At the PET-OMAD-S+D3(BJ) (machine-learned potential) level, monoclinic ordered InAs₀.₇₅Sb₀.₂₅ [Cm] (-1.6% uniaxial strain along [100]) shows an average volume per atom of 29 Å^3/atom.
At the r2SCAN level, monoclinic ordered Zr₀.₅Ti₀.₅Si₂ [P2/c] shows an average volume per atom of 15 Å^3/atom.
According to MS2, rhombohedral B₂NP [R3m] has an average volume per atom of 9 Å^3/atom.
At the revPBE+D3 level, orthorhombic In₃PSb₂ [Imm2] (+1.5% uniaxial strain along [100]) shows an average volume per atom of 33 Å^3/atom.
At the r2SCAN level, cubic Ti₃Ge [Pm-3n] shows an average volume per atom of 16 Å^3/atom.
At the PBEsol level, monoclinic Hf₃Zr₂C₄N [Cm] (-1% biaxial strain in the (100) plane) shows an average volume per atom of 12 Å^3/atom.
At the r2SCAN level, monoclinic SnGe₂Te₃ [Cm] shows an average volume per atom of 30 Å^3/atom.
At the PET-OMat-S (machine-learned potential) level, cubic CrIr₃ [Pm-3m] shows an average volume per atom of 14 Å^3/atom.
According to PBEsol, trigonal InGaNAs [P3m1] (+1% uniaxial strain along [0001]) has an average volume per atom of 19 Å^3/atom.
At the PBEsol level, A15 Zr₃Hg shows an average volume per atom of 21 Å^3/atom. As measured, it has a volume of 21.48 Å³/atom (diffraction).
According to r2SCAN, In2AuSb3 [Imm2] has an average volume per atom of 33 Å^3/atom.
At the PBE level, Ga2In3P3As2 [Imm2] shows an average volume per atom of 25 Å^3/atom.
According to PBEsol, rhombohedral RuNiSi₄ [R-3m] has an average volume per atom of 14 Å^3/atom.
According to PBEsol, Cd2HgTe3 [P3m1] has an average volume per atom of 34 Å^3/atom.
According to PBE, C [Fd-3m] (at 2 GPa) has an average volume per atom of 6 Å^3/atom. When C (Fd-3m) at ambient pressure is measured, the volume is 5.67 Å³/atom (303 K, diffraction).
According to AM05, trigonal AgPd [P3m1] (+1.2% biaxial strain in the (11-20) plane) has an average volume per atom of 16 Å^3/atom.